DFT results

## orthorhombic ordered Pt2Ge0.5Si0.5 [#65], germanium-site antimony, 1 out of 4
r2SCAN meta-GGA results
cell length a: 5.607 Å
cell length b: 6.237 Å
c-axis length: 5.636 Å
average distance from the dopant site to its 8 nearest neighbors: 2.633 Å
atomic volume change ΔΩ/Ω_0: 2.463 %

## cubic barium zirconate, zirconium-site hafnium, 1 out of 8
DFT (PBEsol) results
cell length a: 4.178 Å
average distance from the dopant site to its 6 nearest neighbors: 2.082 Å
atomic volume change ΔΩ/Ω_0: -0.201 %

## tetragonal SrAuSi3 [#107]
r2SCAN meta-GGA results
cell length a: 4.433 Å
c-axis length: 9.889 Å
measured: a = 4.409, c = 9.947 Å

## Ge2Si3C3Sn2 [P3m1], As substituting for Sn (3-fold site), 1 in 6
r2SCAN meta-GGA results
cell length a: 3.588 Å
c-axis length: 14.89 Å
average distance from the dopant site to its 3 nearest neighbors: 2.067 Å
atomic volume change ΔΩ/Ω_0: -1.014 %

## trigonal ZrPt2Se6 [#164], selenium-site arsenic (site 2 of 3), 1 out of 24
r²SCAN+D3(BJ) results
cell length a: 3.746 Å
c-axis length: 16.47 Å
average distance from the dopant site to its 3 nearest neighbors: 2.511 Å
atomic volume change ΔΩ/Ω_0: -1.077 %

## pyrite platinum diphosphide
DFT (PBEsol) results
cell length a: 5.702 Å
measured: a = 5.68 Å (C2 (pyrite type))

## monoclinic InGaAl2N4 [#8], aluminum-site silicon (site 2 of 4), 1 out of 8
r2SCAN meta-GGA results
cell length a: 11.92 Å
cell length b: 3.213 Å
c-axis length: 11.24 Å
average distance from the dopant site to its 4 nearest neighbors: 1.799 Å
atomic volume change ΔΩ/Ω_0: 0.257 %

## hexagonal YAuZn4 [#191], gold-site silver, doped with 16.7% silver
DFT (PBE) results
cell length a: 4.411 Å
c-axis length: 6.357 Å
average distance from the dopant site to its 14 nearest neighbors: 2.958 Å
atomic volume change ΔΩ/Ω_0: 0.278 %